Simulation summary

## hexagonal MoRh₅ (P-62m, #189)
HSE06 results
volume per atom: 13.7 Å^3/atom

## monoclinic WAs₂ (C2/m, #12), +1% uniaxial strain along [010]
PBEsol results
volume per atom: 16.8 Å^3/atom

## Ni3Zn (Pm-3m)
r2SCAN results
volume per atom: 11.0 Å^3/atom

## trigonal SrLaAu₂P₂ (P-3m1, #164)
rSCAN results
DOS near E_F (about ±0.2 eV): 0.347 states/eV per atom

## tetragonal Sc₂ZnAl (P4/mmm, #123), +3% biaxial strain in the (110) plane, other dimensions held
PBEsol results
wavenumber of the lowest-lying optical phonon at the Brillouin zone centre (negative if imaginary): 139.6 cm-1

## rhombohedral Pb₃Sn₂S₃Se₂ (R3m, #160), at 0.5 GPa
revPBE0+SOC results
calculated VBM–CBM gap: 1.19 eV

## cubic Nb₄Rh₄Sn₃Sb (P-43m, #215), on the lattice of Nb4Rh4Bi3Sb
PBEsol results
wavenumber of the lowest-lying optical phonon at the Brillouin zone centre (negative if imaginary): 67.01 cm-1

## ZrTiO4 (C2), +1.5% biaxial strain in the (001) plane
MS-PBEl results
ΔE vs. the undeformed cell: 3.936 meV/atom
direction-averaged in-plane stress σ_ip (positive for tension): 3.144 GPa

## trigonal NbSi₂C₃ (P3m1, #156)
PET-OMat-S (machine-learned potential) results
volume per atom: 11.8 Å^3/atom

## tetragonal La₂PtO₂ (I4/mmm, #139)
MS2 results
remark: doubtful
m_e*: 0.38 m0

## triclinic GaCl₂I (P-1, #2), at 0.5 GPa
HSE06+D3 results
a: 6.667 Å
b lattice parameter: 6.762 Å
length of lattice vector c: 7.338 Å
calculated density: 3.450 g/cm3
mean distance to the closest neighbouring atom: 2.253 Å
smallest first-neighbour distance of gallium: 2.128 Å

## tetragonal CaC₄O₄ (I4₁/amd, #141)
r2SCAN results
volume per atom: 13.5 Å^3/atom

## rhombohedral Ca₄N₂HI (R-3m, #166)
r2SCAN results
wavenumber of the lowest-lying optical phonon at the Brillouin zone centre (negative if imaginary): 64.25 cm-1
average ε_∞: 5.061
static refractive index n(0) averaged over directions: 2.250
birefringence (n_e − n_o): -0.013

## Cu3Au-type Ni₃Sn
PET-OMAD-S (machine-learned potential) results
wavenumber of the lowest-lying optical phonon at the Brillouin zone centre (negative if imaginary): 146.8 cm-1

## monoclinic K₂H₂SSe (Pm, #6)
PBEsol results
wavenumber of the lowest-lying optical phonon at the Brillouin zone centre (negative if imaginary): 39.99 cm-1
average ε_∞: 3.145
static refractive index n(0) averaged over directions: 1.773

## InAl3BAs5 (R3m)
GFN1-xTB (tight binding) results
volume per atom: 20.7 Å^3/atom

## tetragonal Cu₂Co₂PtNi (P4/mmm, #123), +1% biaxial strain in the (001) plane
WC results
volume per atom: 11.7 Å^3/atom

## α-Ga2O3 (R-3c), -1.2% biaxial strain in the (10-10) plane
PBEsol results
ΔE vs. the undeformed cell: 3.257 meV/atom
direction-averaged in-plane stress σ_ip (positive for tension): -4.519 GPa

## cubic Cs₂LiSb (F-43m, #216)
PBEsol results
remark: without LO-TO splitting
highest optical phonon frequency at Γ: 157 cm-1

## rhombohedral InAl₄P₄Sb (R3m, #160)
PBEsol results
remark: without LO-TO splitting
highest optical phonon frequency at Γ: 454 cm-1

## PtNi4 (I4/m)
MEAM (force field) results
remark: without LO-TO splitting
highest optical phonon frequency at Γ: 257 cm-1

## CdSn4Se4Te (Imm2), on the lattice of CdZn4Se4Te
PET-OMat-S (machine-learned potential) results
remark: without LO-TO splitting
highest optical phonon frequency at Γ: 276 cm-1

## orthorhombic Sr₂ZnPAs (Cmc2₁, #36)
r2SCAN results
volume per atom: 26.3 Å^3/atom

## CdZn2SSe2 (I-4m2), on the lattice of MgZn2SSe2
HSE06 results
calculated VBM–CBM gap: 2.25 eV

## rhombohedral Ti₂VMo₂ (R-3m, #166)
optB88-vdW results
formation energy from the elements: -0.09 eV atom⁻¹

## hexagonal PCl₃ (P6₃, #173)
PBEsol+D3(BJ) results
isotropic shear modulus μ (Hill approximation): 4.57 GPa
VRH-averaged elastic modulus E: 11.81 GPa
C11: 15.29 GPa
C12: 5.33 GPa
C13: 8.31 GPa

## TiSi2-type TiGe₂, -2% biaxial strain in the (100) plane
PET-OMat-S (machine-learned potential) results
volume per atom: 15.7 Å^3/atom
measured: unstrained TiGe2 (Fddd): volume = 15.97 Å³/atom (diffraction)

## rhombohedral Mg₄ZnO₅ (R-3m, #166), -0.8% biaxial strain in the (0001) plane
r2SCANh results
calculated VBM–CBM gap: 5.22 eV

## Ge3C (P-6m2)
PET-MAD-S 1.6 (machine-learned potential) results
formation energy from the elements: 0.59 eV atom⁻¹

## cubic YZrF₆ (Fm-3m, #225), +1.5% uniaxial strain along [110]
HSE06 results
volume per atom: 19.6 Å^3/atom

## BiSbV2O8 (P2), +4.5% biaxial strain in the (100) plane
r2SCAN results
remark: doubtful: two programs disagree under PBEsol
relative change in the (100) interplanar spacing: 1.562 %

## ZrTaRu (I4mm)
PET-OMat-S (machine-learned potential) results
wavenumber of the lowest-lying optical phonon at the Brillouin zone centre (negative if imaginary): 144.4 cm-1